DFT results

1. NiAs-type IrSn, Sb_{Ir}, 16.7% Sb substitution: OFR2 N(E) within ~0.4 eV of E_F 0.495 states/eV per atom
2. CuAg3Al3 (R3): DFT (r2SCAN) theoretical band gap 0.00 eV
3. Ge5Si (P21/m): SCAN harmonic mean of the directional hole effective masses 0.079 m₀
4. Mg8La (110) (I4/mmm), 20.3-Å-thick slab: hybrid DFT (HSE06) (remark: doubtful: it includes the strain energy of another functional's geometry) surface energy 0.76 J/m²
5. TiWCr2N2 (P4mm), (110) surface, 6.2 Å film: PBEsol+DMFT largest long-lived d-shell local moment in the paramagnetic state 0.653 μ_B, max. d-shell μ_inst 2.229 μ_B, quasiparticle mass enhancement 1.318
6. SrNi2ZnF8 (Cmmm): DFT (r2SCAN) cell volume per atom 13.0 Å³/atom
7. ZrPdAg (P63/mmc): PET-OMAD-S (machine-learned potential) G_VRH 27.25 GPa, Hill-averaged Young's modulus 76.72 GPa, elastic stiffness coefficient c11 172.0 GPa, elastic stiffness coefficient c12 144.0 GPa, elastic stiffness coefficient c13 96.58 GPa, elastic stiffness coefficient c33 229.9 GPa
8. YRh2NiSi2 (Imma), Rh_{Si}^×, periodic cell with 36 atoms: DFT (PBEsol) N(E) within ~0.4 eV of E_F 0.385 states/eV per atom
9. La8Rh5Co (I-4), Ru_{Rh} (site 1 of 2), 1-in-10 replacement: DFT (r2SCAN) N(E) within ~0.4 eV of E_F 0.581 states/eV per atom
10. La4PdPt3Si4 (C2): DFT (r2SCAN) formation energy per atom -1.20 eV per atom
11. Rb2Cd2OSe2 (010) (C2/m), 10.6-Å-thick slab: r2SCAN+D4 E_vac − E_CBM 2.82 eV
12. Ti3Pd (Pm-3n), Pt_{Pd}, 1-in-8 replacement: EV93 N(E) within ~0.4 eV of E_F 1.321 states/eV per atom
13. Mg3PtPd (010) (Cmcm), 15.9-Å-thick slab: DFT (r2SCAN) WF 2.78 eV
14. LaScC (010) (Pmmn), 13.7-Å-thick slab: hybrid DFT (HSE06) N(E) within ~0.2 eV of E_F 0.523 states/eV per atom
15. Sc3AuAl2 (110) (P4/mmm), 9.6-Å-thick slab: DFT (r2SCAN) mean NN distance 2.857 Å, film thickness measured between the outermost atomic centers 7.721 Å, shortest interatomic distance 2.772 Å
16. HfV2P (Cmcm), B_{i}^×, periodic cell with 24 atoms: DFT (r2SCAN) displacement d_max of the most displaced host atom 0.297 Å
17. Fe3Ge (Pm-3n), neutral Fe-on-Ge antisite, 32-atom cell: DFT (r2SCAN) N(E) within ~0.4 eV of E_F 0.511 states/eV per atom, spin polarization near E_F -28.08 %, total magnetic moment per cell 66.46 μ_B, largest atomic spin magnetic moment 2.952 μ_B
18. MgBeSi2P4 (I-4), Pb_{Si} (site 2 of 2), 1-in-10 replacement: hybrid DFT (HSE06) theoretical widest gap in the density of states around E_F 1.929 eV, theoretical gap between the highest occupied and lowest unoccupied levels 1.929 eV
19. SnZnS2 (Cm), nanosheet, 2 layers thick: r2SCAN+D3(BJ)-ATM+SOC theoretical band gap 2.02 eV
20. Ba2Ta15O32 (R-3): hybrid DFT (HSE06) cell volume per atom 12.8 Å³/atom; vs experimental value: volume = 12.61 Å³/atom (diffraction)
21. Ga6N5P (R3): PET-OMat-S+D3(BJ) (machine-learned potential) cell volume per atom 12.8 Å³/atom
22. ordered Ba0.5Ca0.5IrN (P-4m2), V_{Ba}^×, 24-atom supercell, referenced to the pure elements: DFT (PBEsol) (remark: doubtful) E_form 4.36 eV
23. Zr6IrSn2 (P-62m), Pb_{Sn}, 1-in-6 replacement: DFT (LDA) N(E) within ~0.4 eV of E_F 1.035 states/eV per atom
24. Mn5Si3-type Zr5Si3, Sn_{Si}, 1-in-12 replacement: DFT (r2SCAN) ΔE_sub 0.94 eV
25. triclinic bismuth tantalate, Sr_{Ta} (site 1 of 2), 1-in-4 replacement: DFT (r2SCAN) total magnetic moment per cell 1 μ_B, largest atomic spin magnetic moment 0.226 μ_B
26. Zr8Au (001) (I4/mmm), 8.4-Å-thick slab: HISS WF 3.57 eV
27. ScBiSe3 (R3m), Ti_{Sc}, 14.3% Ti substitution: PBEsol+DMFT largest long-lived d-shell local moment in the paramagnetic state 0.981 μ_B, max. d-shell μ_inst 1.536 μ_B
28. NaSrBO3 (sodium strontium orthoborate) (C2/m): SevenNet-l3i5 (machine-learned potential) cell volume per atom 12.7 Å³/atom
29. Co2Pt3NiCuAu (P-1): HSE12 theoretical band gap 0.00 eV
30. MoCr, (010)-oriented film, ~11 Å slab cut parallel to {110} of the cubic parent structure, with Ta occupying the outermost Cr sites: DFT (PBEsol) N(E) within ~0.2 eV of E_F 0.859 states/eV per atom
31. Au6AgSn8 (0001) (R-3), 12.5-Å-thick slab: DFT (r2SCAN) N(E) within ~0.2 eV of E_F 0.432 states/eV per atom
32. PbZrO3 (PZO) (P21/c), P_{O} (next to 3 Zr), 1-in-24 replacement: DFT (r2SCAN) lattice parameter a 6.961 Å, b lattice parameter 5.654 Å, c 7.907 Å, average distance from the dopant site to its 3 nearest neighbors 2.658 Å, relative change in mean atomic volume 2.771 %